Calculated properties

tetragonal BaO2 (I4/mmm), (110) facet, terminated by BaO2 over BaO2, from the bulk band edges / hybrid DFT (HSE06) / ionisation energy: 4.32 eV
BaZrO3 (Imma), (101) surface, ending in BaO over ZrO2, from the bulk band edges / hybrid DFT (HSE06) / ionisation energy: 4.62 eV
rhombohedral Sb2Se3, (0001) facet, terminated by Se over Sb, from the bulk band edges / r²SCAN+rVV10 / ionisation energy: 5.12 eV [experiment: Sb2Se3 (orthorhombic, Pbnm setting, Pnma): ionisation energy = 5.13 eV ((100) face, XPS valence band edge and secondary electron cut-off)]
SbAs3Te6 (P2_1/m), (10-3) facet, terminated by a half-occupied layer of Te over Te, Te and As, from the bulk band edges / r²SCAN+rVV10 / ionisation energy: 4.73 eV
GeS (P4/nmm), (101) facet, terminated by S over Ge, from the bulk band edges / r²SCAN+rVV10 / ionisation energy: 4.98 eV [experiment: GeS (orthorhombic layered, Pnma): ionisation energy = 5.74 eV (XPS)]
zircon-type ErVO4, (100) facet, terminated by O over ErVO2, from the bulk band edges / hybrid DFT (HSE06) (remark: 4f levels left out) / ionisation energy: 8.77 eV
skutterudite Co2Ge3S3 (R-3), (01-12) surface, ending in S over Ge, from the bulk band edges / DFT (r2SCAN) / ionisation energy: 4.82 eV
Mn2GeS4 (Pnma), (010) facet, terminated by MnGeS2 over S, from the bulk band edges / DFT (r2SCAN) / ionisation energy: 5.43 eV
8H-SiC, (11-20) facet, terminated by SiC over SiC, from the bulk band edges / hybrid DFT (HSE06) / ionisation energy: 6.51 eV [experiment: SiC (phase not stated): ionisation energy = 6.46 eV (p-type; sum of electron affinity and band gap)]
sodium oxide Na2O2 (P-62m), (11-20) facet, terminated by Na over 2 Na and 6 O, from the bulk band edges / DFT (r2SCAN) / ionisation energy: 2.11 eV
cobalt indium titanium sulfide CoInTiS3 (P2_1/m), (001) facet, terminated by S over TiS, from the bulk band edges / DFT (r2SCAN) / ionisation energy: 5.34 eV
ordered Mg0.25Zn0.75S (Pm), (001) facet, terminated by MgS over ZnS, from the bulk band edges / DFT (r2SCAN) / ionisation energy: 5.98 eV
silver scandium gallium selenide Ag2ScGaSe4 (I-4), (110) facet, terminated by AgGaSe2 over Se, from the bulk band edges / r²SCAN+rVV10 / ionisation energy: 6.19 eV
CuGaSiSe4 (I-4), (110) surface, ending in CuGaSe2 over SiSe2, from the bulk band edges / DFT (r2SCAN) / ionisation energy: 6.10 eV
Ba2Cu(BO3)2 (C2/m), (001) facet, terminated by Ba over 2 O, from the bulk band edges / DFT (r2SCAN) / ionisation energy: 3.80 eV
KMnF4·H2O (C2/c), (10-1) facet, terminated by H over HO, from the bulk band edges / r²SCAN+U / ionisation energy: 6.48 eV
magnesium cadmium tin phosphide MgCdSn2P4 (I-4), (110) facet, terminated by CdSnP2 over MgSnP2, from the bulk band edges / r²SCAN+rVV10 / ionisation energy: 5.63 eV
Zn4B6O13 (I-43m), (110) surface, ending in half a plane of B over 2 O, from the bulk band edges / hybrid DFT (HSE06) / ionisation energy: 8.75 eV
LiYSiO4 (P2_1/c), (12-1) facet, terminated by O over O and 2 O, from the bulk band edges / DFT (r2SCAN) / ionisation energy: 7.52 eV
Na2CdCl4 (Pbam), (111) surface, ending in Cl over Cl and Na, from the bulk band edges / DFT (r2SCAN) / ionisation energy: 7.41 eV
SbB2O4F (P3_2), (11-20) facet, terminated by F over a half-occupied layer of O, B, BO, Sb, OF, SbB (out of SbB2), O, O, O (out of OF) and 2 O, from the bulk band edges / hybrid DFT (HSE06) / ionisation energy: 8.15 eV
GeBr2F10 (P2_1/c), (011) facet, terminated by F (out of 3 F) over F, Br, F, F, 2 F (out of 3 F) and BrF, from the bulk band edges / hybrid DFT (HSE06) / ionisation energy: 9.58 eV
KNb3O8 (Cmcm), (010) surface, ending in K over 2 O, from the bulk band edges / hybrid DFT (HSE06) / ionisation energy: 6.73 eV
SrSnTeO6 (P312), (2-1-12) facet, terminated by O over O and SrSnTeO2, from the bulk band edges / hybrid DFT (HSE06) / ionisation energy: 7.95 eV
Bi2S6O21 (P-1), (100) surface, ending in 2 O (out of SO2) over O (out of SO), O, S (out of SO), S (out of SO2) and 2 O, from the bulk band edges / hybrid DFT (HSE06) / ionisation energy: 9.64 eV
calcium aluminum germanide Ca10Al6Ge9 (R-3m), (01-12) facet, terminated by Al over Ge, from the bulk band edges / hybrid DFT (HSE06) / ionisation energy: 3.48 eV
LiCa3OsO6 (R-3c), (10-11) surface, ending in half a plane of LiCa over O, from the bulk band edges / hybrid DFT (HSE06) / ionisation energy: 4.85 eV
stannite-type Ag2ZnSnS4, (110) facet, terminated by a half-occupied layer of Ag2S2 over ZnSnS2, from the bulk band edges / hybrid DFT (HSE06) / ionisation energy: 6.62 eV
SrNiO3 (P63mc), (21-30) surface, ending in O over O, Sr and O, from the bulk band edges / hybrid DFT (HSE06) / ionisation energy: 6.90 eV
Ba2Ni2ClF7 (P2_1/m), (010) facet, terminated by a half-occupied layer of F over Ba2Ni2ClF, from the bulk band edges / hybrid DFT (HSE06) / ionisation energy: 8.04 eV
Cd2GeSiP4 (I-4), (001) facet, terminated by a half-occupied layer of CdGe over 2 P, from the bulk band edges / DFT (r2SCAN) / ionisation energy: 4.81 eV
CuCrHfS4 (Imma), (110) surface, ending in half a plane of Cu over S, from the bulk band edges / DFT (r2SCAN) / ionisation energy: 5.43 eV